DFT results

Mn2As2O7 in C2/m, spins alternating (001) planes | HSE06 hybrid DFT | maximum local spin moment: 4.606 μB
La2NiVO6 in R-3, at 1.5 GPa | r2SCAN meta-GGA | maximum local spin moment: 1.638 μB
Sc3CoIn2 in P4/mmm, at 15 GPa | DFT (PBEsol) (remark: doubtful) | maximum local spin moment: 0.475 μB
MgNi2O3 in C2/m | HSE06 hybrid DFT | maximum local spin moment: 1.738 μB
Mn2V3AlS8 in R-3m, on the lattice of Mn2Cr3AlS8 | r2SCAN+rVV10 | maximum local spin moment: 4.183 μB
tetragonal ZnV2O4, at 2 GPa | HSE06 hybrid DFT | maximum local spin moment: 1.816 μB [measured: ZnV2O4 (I41/amd) at ambient pressure: ordered moment = 0.65 μB (for V, 1.8 K, neutron powder diffraction)]
Cs2NaTbCl6 in Fm-3m | r2SCANh | maximum local spin moment: 5.962 μB
MnReIr8 in P4/m, spins parallel | BLYP | maximum local spin moment: 3.074 μB
Sr4CrFeO6 in C2/m, -0.8% uniaxial strain along [001] | r2SCAN meta-GGA | maximum local spin moment: 3.493 μB | E_strained − E_unstrained: 0.634 meV/atom | axial stress under uniaxial loading (tensile positive): -1.339 GPa
MoBr4 in C2/m, +0.8% uniaxial strain along [001] | DFT-LDA | maximum local spin moment: 0.000 μB
NaAu3MnTe4 in P-43m, on the lattice of NaAu3TiTe4 | r2SCAN+SOC | maximum local spin moment: 4.029 μB | maximum magnitude of the site-projected orbital moment: 0.026 μB
NiGa2O4 in Imma | LDA+U | maximum local spin moment: 1.748 μB
RbCrVCl6 in P-31c | HSE06 hybrid DFT | maximum local spin moment: 3.003 μB
PtCuF4 in Immm, +3% uniaxial strain along [100] | HSE06 hybrid DFT (remark: doubtful: the k-mesh, or the interpolation on it, may be too coarse) | maximum local spin moment: 0.726 μB
GdAG (Gd3Al5O12), on the lattice of Gd3Ga5O12 | HSE06 hybrid DFT | maximum local spin moment: 6.950 μB
BaLaMn2S5 in P4/mmm, -1.5% biaxial strain in the (001) plane | HSE06 hybrid DFT | maximum local spin moment: 4.137 μB